{"formula": "Cd4Hg3S5Se2", "sg": "Cm", "xc": "r2SCAN", "a-axis length [Å]": 7.315, "cell parameter along the b axis [Å]": 4.224, "c [Å]": 24.24}
{"formula": "Ga3AlPAs3", "sg": "Pmm2", "xc": "r2SCAN", "a-axis length [Å]": 3.975, "cell parameter along the b axis [Å]": 7.949, "c [Å]": 5.608}
{"formula": "lanthanum nickel copper silicide (La2NiCu3Si4)", "sg": "P-4m2", "case": "Zn_Cu center (site 1 of 3), substituted fraction x = 1/9", "xc": "PBEsol", "a-axis length [Å]": 4.109, "c [Å]": 9.748, "average distance from the impurity site to the 4 nearest atoms [Å]": 2.422, "change in cell volume per atom [%]": 0.450}
{"formula": "lithium vanadium fluoride (LiVF6)", "sg": "C2/m", "xc": "r2SCAN", "a-axis length [Å]": 8.960, "cell parameter along the b axis [Å]": 5.349, "c [Å]": 5.158}
{"formula": "mercury zinc telluride (HgZnTe2)", "sg": "Pmn2_1", "case": "Sb_Te center (next to 3 Hg and 1 Zn), substituted fraction x = 1/16", "xc": "r2SCAN", "a-axis length [Å]": 4.455, "cell parameter along the b axis [Å]": 8.957, "c [Å]": 6.353, "average distance from the impurity site to the 4 nearest atoms [Å]": 2.679, "change in cell volume per atom [%]": -0.310}
{"formula": "ZrCoSiGe", "sg": "R3m", "xc": "r2SCAN", "a-axis length [Å]": 3.842, "c [Å]": 14.14}
{"formula": "strontium magnesium gold silicide (Sr2MgAu4Si3)", "sg": "P-4m2", "case": "Ni_Si center (4-fold site), substituted fraction x = 1/12", "xc": "r2SCAN", "a-axis length [Å]": 4.409, "c [Å]": 10.59, "average distance from the impurity site to the 4 nearest atoms [Å]": 2.708, "change in cell volume per atom [%]": 0.059}
{"formula": "tin mercury selenide (SnHg3Se4)", "sg": "I-42m", "case": "Au_Hg center (site 2 of 2), substituted fraction x = 1/12", "xc": "r2SCAN", "a-axis length [Å]": 6.302, "c [Å]": 12.49, "average distance from the impurity site to the 4 nearest atoms [Å]": 2.596, "change in cell volume per atom [%]": -1.748}
{"formula": "Ta5In intermetallic", "sg": "C2/m", "case": "Mo_Ta center (site 1 of 3), substituted fraction x = 1/20", "xc": "r2SCAN", "a-axis length [Å]": 4.665, "cell parameter along the b axis [Å]": 13.74, "c [Å]": 3.434, "average distance from the impurity site to the 8 nearest atoms [Å]": 2.820, "change in cell volume per atom [%]": -0.687}
{"formula": "K2B2S7", "sg": "P-1", "xc": "HSE06", "a-axis length [Å]": 6.949, "cell parameter along the b axis [Å]": 8.294, "c [Å]": 10.57}
{"formula": "anatase TiO2", "sg": "I41/amd", "case": "Bi substituting for Ti, 1 in 10", "xc": "HSE06", "a-axis length [Å]": 3.800, "c [Å]": 9.834, "average distance from the impurity site to the 6 nearest atoms [Å]": 2.146, "change in cell volume per atom [%]": 4.753}
{"formula": "LaPS", "sg": "Pnma", "xc": "r2SCAN", "a-axis length [Å]": 5.740, "cell parameter along the b axis [Å]": 5.632, "c [Å]": 17.35}
{"formula": "La8Ge3Se5", "sg": "R-3m", "case": "S_Se center (site 1 of 3), substituted fraction x = 1/10", "xc": "r2SCAN", "a-axis length [Å]": 8.755, "c [Å]": 21.36, "average distance from the impurity site to the 6 nearest atoms [Å]": 3.042, "change in cell volume per atom [%]": -0.588}
{"formula": "yttrium vanadium oxide (YVO3)", "sg": "Pnma", "xc": "r2SCAN", "a-axis length [Å]": 5.671, "cell parameter along the b axis [Å]": 7.527, "c [Å]": 5.259, "theoretical density [g cm⁻³]": 5.558, "average nearest-neighbour interatomic distance [Å]": 2.032, "minimum atomic pair distance r_min [Å]": 1.979, "measured": "a = 5.605, b = 7.573, c = 5.277 Å (295 K, synchrotron powder diffraction, on the paper's own axes)"}
{"formula": "PtTe2", "sg": "C2/m", "xc": "rVV10", "a-axis length [Å]": 7.009, "cell parameter along the b axis [Å]": 4.045, "c [Å]": 6.396, "theoretical density [g cm⁻³]": 8.835, "average nearest-neighbour interatomic distance [Å]": 2.743, "lattice parameter β (conventional cell) [degrees]": 111.0, "measured": "PtTe2 (CdI2 type, P-3m1): density 9.8 g/cm³ (single crystal, slightly Pt-deficient, trace S, hydrostatic weighing)"}
{"formula": "hafnium copper phosphide (Hf4CuP)", "sg": "P4/mcc", "xc": "r2SCAN", "a-axis length [Å]": 6.430, "c [Å]": 5.243, "theoretical density [g cm⁻³]": 12.38, "average nearest-neighbour interatomic distance [Å]": 2.700, "minimum atomic pair distance r_min [Å]": 2.622}